Calculated properties

1. SnGeSiN₄ (Pm, #6), neutral Ge on the Sn site (site 1 of 2), 28-atom cell: GGA-PBEsol theoretical widest DOS gap near the Fermi level EF 1.688 eV, theoretical ε(lowest unoccupied) − ε(highest occupied) 1.688 eV
2. ordered Hf₀.₅Zr₀.₅N (110) (P4/mmm, #123), 11.3 Å film: rVV10 electron work function 2.66 eV
3. AgCuGa₂Se₄ (I4̄, #82), neutral Ga vacancy (site 2 of 2), 32-atom cell, from the pure elements: MACE-MPA-0+D3(BJ) (machine-learned potential) energy of formation 2.53 eV
4. ordered Ga₀.₄Al₀.₆As (Cm, #8), neutral Al vacancy (site 2 of 3), 30-atom cell: GGA-PBEsol theoretical widest DOS gap near the Fermi level EF 0.556 eV, theoretical ε(lowest unoccupied) − ε(highest occupied) 0.000 eV
5. B₄N₂AsP (P1, #1), substitutional C impurity at the N site (site 1 of 2), 12.5% C: GFN1-xTB (tight binding) mean density of states in a window of roughly ±0.4 eV centred on EF 0.108 states/eV per atom
6. BaS₂ (C2/c, #15): GGA-PBEsol theoretical widest DOS gap near the Fermi level EF 1.432 eV, theoretical ε(lowest unoccupied) − ε(highest occupied) 1.432 eV [lab value: BaS2 (C2/c): band gap 2.72 eV (nanostructure, diffuse reflectance)]
7. LaYGeO₅ (Pc, #7), substitutional As impurity at the O site (site 4 of 10), 1 in 20: r²SCAN theoretical widest DOS gap near the Fermi level EF 2.012 eV, theoretical ε(lowest unoccupied) − ε(highest occupied) 0.897 eV
8. ordered Ta₀.₅Nb₀.₅Mo₂P₃ (Cm, #8), substitutional Sb impurity at the P site (site 2 of 3), 1 in 12: r²SCAN+rVV10 mean density of states in a window of roughly ±0.4 eV centred on EF 0.422 states/eV per atom
9. GaAlNAs (112̄0) (P3m1, #156), 7.1 Å film: LDA (remark: doubtful: it includes the strain energy of another functional's geometry) specific surface energy 0.33 J/m²
10. ordered Li₂MgSi₀.₅Ge₀.₅O₄ (Pm, #6): GGA-PBEsol formation enthalpy -2.43 eV/atom
11. ordered Zr₀.₅Ti₀.₅Si₂ (F222, #22), neutral Si vacancy (next to 9 Si, 2 Ti and 3 Zr), 36-atom cell: GGA-PBEsol mean density of states in a window of roughly ±0.4 eV centred on EF 0.424 states/eV per atom
12. CaAl₂Si₂, (112̄0) surface slab, about 8 Å thick, with Y for the outermost Ca: GGA-PBE electron work function 3.91 eV
13. MgZn₅S₃Te₃ (Pm, #6), substitutional Li impurity at the Zn site (site 2 of 5), 1 in 10: r²SCAN substitution energy E_sub -0.18 eV
14. ordered Si₀.₅Ge₀.₅ (Cmc2₁, #36): PBE0@PBE theoretical band gap 1.52 eV [lab value: Si0.5Ge0.5 (alloy, amorphous): optical gap 1.45 eV (film, hydrogenated a-Si,Ge:H, about 50 at.% Ge, glow discharge, Tauc plot)]
15. CdZn2O3 (P3m1), neutral O vacancy (site 5 of 6), 48-atom cell: GGA-PBEsol average outward displacement of the defect's nearest neighbors -0.130 Å, max. displacement of host atoms 0.327 Å
16. Ba2SiGe3 (C2221): PET-OMat-S (machine-learned potential) formation enthalpy -0.46 eV/atom